Simulation summary

According to WC, Ca3 S1 Si1 (P3m1) has a formation enthalpy of -0.91 eV per atom.
According to HSE, a sheet of ZrVSe2Te2 (remark: doubtful: this k-mesh is coarse for a metal) has a work function φ of 5.36 eV.
According to PET-OMat-S (machine-learned potential), ordered InP0.8Sb0.2 (R3m) has a volume of 28.3 Å3/atom.
At the GGA-PBE level, NiSi2 (nickel disilicide) (Fm-3m) shows a volume of 13.4 Å3/atom. Experimentally, it has a volume of 13.17 Å³/atom (diffraction).
At the GGA-PBE level, AgInBi2 (Immm) shows a volume of 28.7 Å3/atom.
According to LDA (VWN), Co2 Fe1 Ni1 (I4/mmm) has an electronic density of states near the Fermi level (within about 0.2 eV) of 1.056 states/eV per atom, a Fermi-surface average of v_F of 2.901 10⁵ m/s, a spin polarization ratio near the Fermi energy of -54.49 % and a maximum spin magnetic moment on a single atom of 2.460 Bohr magnetons.
According to RPBE, Cr2O3 (chromic oxide) (R-3c) (+3.6% shear strain between [11-20] and [1-100]) has a total magnetic moment per atom of 0.00 μB per atom.
According to r²SCAN, Ba1 Mn2 O6 Sr2 (I4/mmm) has a maximum spin magnetic moment on a single atom of 3.630 Bohr magnetons.
According to r²SCAN, Cd1 O10 Sn4 Zn1 (Amm2) (+1% biaxial strain in the (010) plane) has an E_strain of 1.906 meV atom⁻¹ and a mean biaxial stress (tension positive) of 2.432 GPa.
According to GGA-PBEsol, Pb3 S4 Sn1 (Cmmm) has a formation enthalpy of -0.52 eV per atom.
At the r2SCAN+rVV10 level, Re1 S4 Ta1 (P-6m2) (at 1 GPa) shows a volume of 18.3 Å3/atom.
According to PET-OMat-S (machine-learned potential), C6 Si5 Ta1 (P3m1) (remark: doubtful: the cell is unstable against strain in DFT) has an elastic tensor component C44 of 87.71 GPa.
At the r2SCAN+rVV10 level, Li3 Pd1 (Pm-3m) shows a softest optical mode frequency at q = 0 (negative if unstable) of 210.0 cm-1.
At the GGA-PBEsol level, Sc3InN4 (C2/c) shows a volume of 11.5 Å3/atom.
At the DFT-LDA level, Ba2 N2 Zn1 (I4/mmm) (-3% biaxial strain in the (100) plane, other dimensions held) shows a softest optical mode frequency at q = 0 (negative if unstable) of 50.37 cm-1.
At the DFT-LDA level, Br3 Mg2 P1 Pb1 (P4/mmm) shows a formation enthalpy of -1.00 eV per atom.